Fe<sub>4</sub>CoPd<sub>2</sub>Ni intermetallic (I4/mmm) was studied in HISS, where its largest single-site spin moment (m<sub>max</sub>) equals 3.319 μ_B.

the gadolinium thallium selenide GdTlSe<sub>2</sub> (R-3m) was studied in GGA-PBEsol, where its largest single-site spin moment (m<sub>max</sub>) equals 6.934 μ_B.

Cs2AuMnBr6 (I4/mmm) was studied in HLE16, where its largest single-site spin moment (m<sub>max</sub>) equals 4.347 μ_B.

Within r²SCAN, a thin film exposing the (100) face of magnesium cadmium zinc oxide MgCdZn<sub>4</sub>O<sub>6</sub> (film thickness ca. 13 Å, Miller indices {001} in the underlying tetragonal lattice, Ni substitution at the outermost Zn positions) is found to have a largest single-site spin moment (m<sub>max</sub>) of 1.680 μ_B.

Substitutional Sn on the In site (SnIn) in Np<sub>2</sub>Pd<sub>2</sub>In intermetallic (P4/mbm) (1 out of 6) was studied in HSE (remark: not the ground state), where its largest single-site spin moment (m<sub>max</sub>) equals 3.647 μ_B.

O substituting for F in KFeF3 (Pm-3m) (4.17% O) was studied in GGA-PBEsol (remark: doubtful: the result may have an error that comes from the set-up or the analysis), where its largest single-site spin moment (m<sub>max</sub>) equals 3.566 μ_B.

The (010) surface of strontium cobalt rhenium oxide Sr2CoReO6 (P21/c) (11.0 Å slab) was studied in r²SCAN+rVV10 (remark: not the ground state; doubtful), where its largest single-site spin moment (m<sub>max</sub>) equals 2.491 μ_B.

the rubidium lithium ruthenium fluoride RbLiRuF<sub>6</sub> (P312) was studied in HSE, where its largest single-site spin moment (m<sub>max</sub>) equals 1.220 μ_B.

Ca4SmB3O10 (Cm) was studied in r²SCAN (remark: doubtful: the cells may be in different spin or electronic states, so their differences needn't come from the stated change), where its largest single-site spin moment (m<sub>max</sub>) equals 4.824 μ_B.

Mn<sub>2</sub>CrCGe (I4/mcm) was studied in GGA-PBEsol (remark: doubtful: differences from other cells or methods may come from unequal k-meshes, smearings or other settings), where its largest single-site spin moment (m<sub>max</sub>) equals 1.311 μ_B.

Within PBEsol+SOC, substitutional Hf on the Lu site (HfLu) in β-Lu<sub>2</sub>Si<sub>2</sub>O<sub>7</sub> (1 out of 6) (remark: doubtful: differences from other cells or methods may come from unequal k-meshes, smearings or other settings) is found to have a largest single-site spin moment (m<sub>max</sub>) of 0.485 μ_B.

Within HSE, the (001) surface of europium hydride EuH<sub>2</sub> (Pnma) (3.5 Å thick layer) is found to have a largest single-site spin moment (m<sub>max</sub>) of 6.708 μ_B.

Experiment gives MnSb2O6 (trigonal chiral P321) an ordered moment of 4.6 μB (for Mn, 2.6 K, neutron powder diffraction). Within AM05, rosiaite-type MnSb<sub>2</sub>O<sub>6</sub> is found to have a largest single-site spin moment (m<sub>max</sub>) of 4.232 μ_B.

the potassium ruthenium oxide KRuO<sub>3</sub> (P2<sub>1</sub>/c) was studied in r²SCAN, where its largest single-site spin moment (m<sub>max</sub>) equals 0.493 μ_B.

Within HSE, the magnesium scandium titanium sulfide MgScTiS<sub>4</sub> (Imma) is found to have a largest single-site spin moment (m<sub>max</sub>) of 0.873 μ_B.

Substitutional Mg on the Na site (MgNa) in juangodoyite Na<sub>2</sub>CuC<sub>2</sub>O<sub>6</sub> (1 out of 8) was studied in GGA-PBEsol, where its largest single-site spin moment (m<sub>max</sub>) equals 0.527 μ_B.